First-principles data

[PBE0] chalcopyrite CdGeP2 (I-42d, no. 122) (remark: without LO-TO splitting): highest zone-center phonon = 396 cm-1
[rVV10] Mo2HfWS8 (P-6m2, no. 187), keeping the WTiMo2S8 lattice (remark: without LO-TO splitting): highest zone-center phonon = 437 cm-1
[DFT (PBEsol)] Ni3PtGe2 (P4mm, no. 99) (remark: without LO-TO splitting): highest zone-center phonon = 309 cm-1
[HSE06 hybrid DFT] HgTi (Pmma, no. 51) (remark: without LO-TO splitting): highest zone-center phonon = 234 cm-1
[DFT (PBEsol)] Rb2HfIBr5 (I4mm), +0.75% shear strain between [110] and [001] (remark: without LO-TO splitting): highest zone-center phonon = 198 cm-1
[DFT (PBEsol)] PtNb2Zr (P42/mmc, no. 131) (remark: without LO-TO splitting): highest zone-center phonon = 292 cm-1
[r2SCAN meta-GGA] Zn4CdO5 (R3m, no. 160) (remark: without LO-TO splitting): highest zone-center phonon = 586 cm-1
[r2SCAN meta-GGA] Ag5Ge (C2/m, no. 12) (remark: without LO-TO splitting): highest zone-center phonon = 156 cm-1
[DFT (PBEsol)] ScLaO2 (R-3m, no. 166), pressurized to 12 GPa (remark: without LO-TO splitting): highest zone-center phonon = 661 cm-1
[SevenNet-0 (machine-learned potential)] AlFe2Ge (Fm-3m, no. 225) (remark: without LO-TO splitting): highest zone-center phonon = 309 cm-1
[HSE06 hybrid DFT] ilmenite-type LiNbO3 (R-3), +4.5% shear strain between [1-100] and [11-20] (remark: without LO-TO splitting): highest zone-center phonon = 812 cm-1 [lab value: unstrained LiNbO3 (R-3): highest zone-centre phonon = 738 cm⁻¹ (powder, Raman scattering)]
[HSE06 hybrid DFT] InZrAg (P63/mmc) (remark: without LO-TO splitting): highest zone-center phonon = 199 cm-1
[MACE-MPA-0 (machine-learned potential)] ZnMnIn2F6 (Fm-3m, no. 225), +1% biaxial strain parallel to (110) (remark: without LO-TO splitting): highest zone-center phonon = 414 cm-1
[PET-OMAD-S (machine-learned potential)] MoSi2-type PdTi2, -0.75% uniaxial strain parallel to [100] (remark: without LO-TO splitting): highest zone-center phonon = 311 cm-1
[PET-OMat-S (machine-learned potential)] Ga5AlP4As2 (P3m1), +2% uniaxial strain along [11-20], other dimensions held (remark: without LO-TO splitting): highest zone-center phonon = 422 cm-1
[r2SCAN meta-GGA] anti-ThCr2Si2-type BiLa2O2, under +3.38% shear between [001] and [100] (remark: without LO-TO splitting): highest zone-center phonon = 432 cm-1